Calculated properties

Calculations on B1 Cu1 Mg1 Rh2 (P4/mmm, #123) with SCAN yield a mean atomic volume of 12.9 Å3/atom.

In experiments on unstrained Cu2ZnSnSe4 (I-42m), the volume is 22.93 Å³/atom (diffraction). With GAM, we obtain for Cu2ZnSnSe4 (I-42m) (-2.4% uniaxial strain along [110]) a mean atomic volume of 25.2 Å3/atom.